Within r²SCAN, Cu₂PdFe in I-4m2, No. 119 (parallel spin alignment) is found to have a volume of 12.6 A^3/atom. ZnCuKO₂ in C2/m, No. 12 was studied in MACE-MPA-0 (machine-learned potential), where its bulk modulus B0 equals 49 GPa. GaIn₂PAs₂ in Imm2, No. 44 was studied in GGA-PBEsol, where its theoretical band-gap energy equals 0.00 eV. Within SCAN, ZnPt₆Re in P4/mmm, No. 123 (remark: doubtful: it includes the strain energy of another functional's geometry) is found to have a formation energy of -0.22 eV/atom. Within GGA-PBEsol, LiCd3Ta2Pd18 in I4mm is found to have a volume of 15.1 A^3/atom. Al₅InAs₃P₃ in P3m1, No. 156 was studied in GGA-PBEsol, where its C13 equals 40.87 GPa, its C33 equals 147.2 GPa, its C44 equals 34.08 GPa, its νH equals 0.278, its Vickers hardness (empirical model) equals 5.943 GPa and its longitudinal sound velocity vl (polycrystalline) equals 6.051 km s⁻¹. carbon dioxide in Pbcn, No. 60 ((100) in-plane biaxial strain of -1.5%) was studied in r²SCAN0, where its theoretical minimum vertical band gap equals 9.490 eV. Within r²SCAN, VNi₂AuS₄ in P-42m, No. 111 is found to have a volume of 20.1 A^3/atom. Within GGA-PBEsol, Cu4ZnCdSi2S4Se4 in P1 (+0.5% uniaxial strain along [010]) is found to have a theoretical band-gap energy of 0.73 eV. Within B3LYP, cubic indium nitride (under 15 GPa) is found to have a volume of 14.6 A^3/atom. When InN (P63mc) at ambient pressure is measured, the volume is 15.39 Å³/atom (diffraction). Within GGA-PBEsol, iron(III) selenide in R-3c, No. 167 is found to have a volume of 15.6 A^3/atom. Pt₃Cr in I4/mmm, No. 139 was studied in GGA-PBEsol, where its mass density equals 18.43 g/cm^3, its avg. NN distance rNN equals 2.712 Å, its lattice parameter a equals 3.854 Å, its lattice parameter c equals 15.46 Å and its average Pt-site bond length (12 nearest neighbors) equals 2.728 Å.